DFT results

1. Hf₃ZrC₂N₂ (space group No. 160), neutral Hf vacancy (VHf) (site 3 of 3), supercell of 32 atoms: LDA electronic DOS in a window of about ±0.4 eV centered on the Fermi energy 0.178 states/eV per atom
2. Rb₂RuCl₅Br(100) (space group No. 107), film thickness 3.5 Å: r²SCAN (remark: doubtful: the reference from which the result counts may be unsound) surface energy 0.1 J m-2
3. Ta₆VC₇ (space group No. 166), substitutional Nb on the Ta site (Nb(Ta)) (site 3 of 3), with 16.7% niobium: r²SCAN electronic DOS in a window of about ±0.4 eV centered on the Fermi energy 0.352 states/eV per atom
4. MgScPdNi (space group F-43m), neutral Pd-on-Sc antisite, 32-atom cell: r²SCAN+rVV10 electronic DOS in a window of about ±0.4 eV centered on the Fermi energy 0.548 states/eV per atom
5. Mg₃Zr₄(0001) (space group No. 176), film thickness 7.5 Å: rev-vdW-DF2 WF 4.1 eV
6. Lu₂ZrO₅, (001) film, with a thickness of about 11 Å, orientation given in the ordered crystal's own axes: HSE06 calculated bandgap energy 4.5 eV
7. Rh₂Ir₃Pt₃ (space group No. 21): HSE06 E_form 0.0 eV/atom
8. kesterite Cu₂ZnSnSe₄, substitutional Al on the Cu site (AlCu) (site 1 of 2), substituted fraction x = 1/8: AM05 (remark: doubtful: it includes the strain energy of another functional's geometry) substitutional energy -0.1 eV
9. Mn₂IrAl (space group No. 216): PBEsol (remark: doubtful) electronic DOS in a window of about ±0.2 eV centered on the Fermi energy 0.304 states/eV per atom, avg. Fermi velocity vF 1.997 10⁵ m/s, spin polarisation of the electronic states near the Fermi level 97.36 %, isotropic shear modulus μ (Hill approximation) 116.1 GPa, VRH Young's modulus 293.9 GPa, c11 306.9 GPa
10. PdAu2Zn2 (space group R-3m): MS0 electronic DOS in a window of about ±0.2 eV centered on the Fermi energy 0.207 states/eV per atom
11. ZrMo₂O₈ (space group No. 164): rev-vdW-DF2 V/N 16 Å³ per atom [measured: ZrMo2O8 (C2/c): volume 13.00 Å³/atom (diffraction)]
12. AmI₂(001) (space group No. 14), film thickness 15.2 Å: PBEsol+U (remark: doubtful: it includes the strain energy of another functional's geometry) surface energy 0.3 J m-2
13. Sc₃TaPt₁₂ (space group No. 123): PBEsol electronic DOS in a window of about ±0.4 eV centered on the Fermi energy 0.436 states/eV per atom
14. Co₂Ni₅Pd (space group No. 6): MACE-MPA-0 (machine-learned potential) bulk modulus 205 GPa
15. NbRh, (101) film, thickness of about 11 Å, with substitution of the outermost Nb by Ta: optB86b-vdW electronic DOS in a window of about ±0.2 eV centered on the Fermi energy 0.666 states/eV per atom
16. Hf₄Ti₄Ni₃Pd (space group No. 6): r²SCAN+rVV10 E_form -0.3 eV/atom